Calculations on Nb2 Se4 Te2 Ti1 [Cm] with r2SCAN+rVV10 yield a volume of 24.2 Å³/atom.

With r2SCAN+rVV10, we obtain for CmTeCl [P4/nmm] a volume of 26.3 Å³/atom.

Calculations on Ag1 Pd1 Te1 [P4/nmm] with r²SCAN yield a volume of 20.6 Å³/atom.

Calculations on In1 La1 Pt1 [P-62m] with r²SCAN yield a volume of 24.0 Å³/atom.

In the lab, Ru2 Si3 (Pbcn) shows a volume of 13.45 Å³/atom (diffraction). Calculations on Ru2 Si3 [Pbcn] with r²SCAN yield a volume of 13.7 Å³/atom.

With r2SCAN+rVV10, we obtain for Cl6 Li1 Pb1 Pu1 [P-31c] a volume of 27.2 Å³/atom.

With r2SCAN+rVV10, we obtain for Rb2KEuI6 [C2/m] a volume of 47.3 Å³/atom.

Calculations on Al5 Nb1 Ni2 Ti2 [P4/mbm] with r²SCAN yield a volume of 14.7 Å³/atom.